Computed values

* trigonal MoS3SeW (space group P-3m1, No. 164), point defect As_Se, substituted fraction x = 1/6: HSE12s computed E_LUMO − E_HOMO 0.000 eV
* tetragonal Pd5Zn4Zr (space group P4/mmm, No. 123), point defect Al_Zn (site 2 of 2), substituted fraction x = 1/16: r²SCAN unit-cell parameter a 3.033 Å, lattice parameter c 16.05 Å, average of the 8 shortest interatomic distances from the doping site 2.600 Å, lattice volume change on a per-atom basis 0.098 %
* trigonal Mo2S3Se5Ta2 (space group P3m1, No. 156): rVV10 electronic DOS in a window of about ±0.4 eV centered on the Fermi energy 0.401 states/eV per atom
* tetragonal Sc4Zr (space group I4/m, No. 87): GGA-PBEsol enthalpy of formation 0.0 eV atom⁻¹
* TiRu2Si, (110) film, about 15 Å thick: HSE workfunction 4.2 eV
* brannerite-type zinc metavanadate (space group C2/m, No. 12): GGA-PBEsol enthalpy of formation -2.1 eV atom⁻¹
* monoclinic Ca2LaN2 (space group C2/m, No. 12): vdW-DF2 cell volume per atom 23 Å³ per atom
* D019 Co3Mo, point defect Cu_Mo, with 16.7% copper: optB86b-vdW electronic DOS in a window of about ±0.4 eV centered on the Fermi energy 1.111 states/eV per atom, spin polarization near the Fermi level -16.03 %, total spin magnetic moment of the cell 9.588 μ_B, maximum local spin moment 0.784 μ_B
* orthorhombic K3NbSe2Te2 (space group Fmm2, No. 42), point defect Bi_Te, substituted fraction x = 1/8: HSE computed widest band gap in the vicinity of the Fermi level 0.755 eV, computed E_LUMO − E_HOMO 0.755 eV, total spin magnetic moment of the cell 1 μ_B, maximum local spin moment 0.344 μ_B
* LiGdO2 (space group Pnma), (001) surface, 7.9 Å film: rigid-ion Morse (force field) surface energy σ 1.7 J m⁻²
* HgZn3S3Se (space group R3m), (11-20) surface, 5.9 Å film: HISS computed direct gap Eg,dir 3.148 eV
* cubic Ag3PSe4 (space group P-43n, No. 218), point defect Mo_P, substituted fraction x = 1/4: MACE-MPA-0 (machine-learned potential) energy of substitution -0.3 eV
* hexagonal MoN3Ta2 (space group P-6m2, No. 187), point defect C_N (next to 6 Ta), substituted fraction x = 1/12: r²SCAN energy of substitution 0.8 eV
* RuB2 (ruthenium diboride), slab model of the (100) surface, approximately 10 Å thick: HSE workfunction 5.0 eV
* Ta4MoS10 (space group R3m): GGA-PBEsol (remark: doubtful: it includes the strain energy of another functional's geometry) enthalpy of formation -1.2 eV atom⁻¹
* Pt3S4SeTe, neutral point defect Se_S (site 2 of 2) in a sheet, cell size N_atoms = 36: r2SCAN+rVV10 (remark: doubtful) E_vac − E_VBM 5.6 eV
* hexagonal Fe2Mn3Si3 (space group P6_3/mcm, No. 193), point defect Cd_Mn, substituted fraction x = 1/12: r²SCAN electronic DOS in a window of about ±0.4 eV centered on the Fermi energy 0.510 states/eV per atom, spin polarization near the Fermi level -37.58 %, total spin magnetic moment of the cell 43.56 μ_B, maximum local spin moment 3.269 μ_B
* tetragonal BCaNPd (space group P4/nmm, No. 129), (100) surface plane, 9.3 Å slab: PET-MAD-S 1.6 (machine-learned potential) surface energy σ 1.3 J m⁻²
* ScTlSe2 (space group R-3m): HSE cell volume per atom 26 Å³ per atom
* tetragonal AgTaF6 (silver hexafluorotantalate) (space group P4_2/mcm, No. 132), point defect Br_F (site 1 of 2), substituted fraction x = 1/24: r²SCAN energy of substitution 2.8 eV
* monoclinic Mn6MoSi3W2 (space group C2/m, No. 12): HSE enthalpy of formation 0.5 eV atom⁻¹
* monoclinic Cu2In2S3Se (space group C2, No. 5): PBEsol+U (remark: doubtful: it includes the strain energy of another functional's geometry) energy relative to the composition-weighted average of CuInSe2 and CuInS2 in their I-42d forms 2.699 meV atom⁻¹
* C40 tantalum disilicide: mBEEF cell volume per atom 14 Å³ per atom [experiment: volume = 14.47 Å³/atom (diffraction)]
* monoclinic Co3Cu3Ta2 (space group Cm, No. 8), (010) surface plane, 7.2 Å slab: PET-OMat-S (machine-learned potential) surface energy σ 2.3 J m⁻²
* wurtzite gallium arsenide (space group P6_3mc, No. 186), point defect Ni_Ga, substituted fraction x = 1/18: r2SCAN+rVV10 (remark: doubtful: the moment doesn't fit the electron count, so bands are partly filled on this k-mesh) total spin magnetic moment of the cell 1.501 μ_B, maximum local spin moment 0.910 μ_B
* tetragonal Cd2N27Sc25 (space group I4/mmm, No. 139), middle dopant–dopant configuration: BEEF-vdW electronic DOS in a window of about ±0.4 eV centered on the Fermi energy 0.185 states/eV per atom
* hexagonal HfN6Nb3Ta2 (space group P-6m2, No. 187), point defect C_N (next to 6 Nb), substituted fraction x = 1/24: r²SCAN unit-cell parameter a 2.991 Å, lattice parameter c 16.71 Å, average of the 6 shortest interatomic distances from the doping site 2.204 Å, lattice volume change on a per-atom basis 0.139 %
* CoPd, (0001) film, about 8 Å thick ({111} on the underlying cubic axes), with Pt for the outermost Pd: GGA-PBEsol mean NN distance 2.511 Å, vertical height h between the lowest and highest atoms 6.126 Å, distance from a substituted site to the nearest host atom in the film 2.623 Å
* monoclinic Pt3Sn4 (space group C2/m, No. 12): r²SCAN enthalpy of formation -0.5 eV atom⁻¹
* orthorhombic KO (potassium peroxide) (space group Cmce, No. 64): MACE-MPA-0+D3(BJ) (machine-learned potential) enthalpy of formation -1.3 eV atom⁻¹ [experiment: formation enthalpy = -494.1 kJ/mol for K2O2 (298.15 K)]
* Ca2Ir4ZnGe3 (space group C222), Si substituting for Ge (5-fold site), 1 in 9: MACE-MPA-0 (machine-learned potential) energy of substitution -0.8 eV
* Hf3Zr2C2N3 (space group Cm), Cl substituting for C (next to 3 Hf and 3 Zr), 1 in 6: rev-vdW-DF2 (remark: doubtful: it includes the strain energy of another functional's geometry) energy of substitution 1.9 eV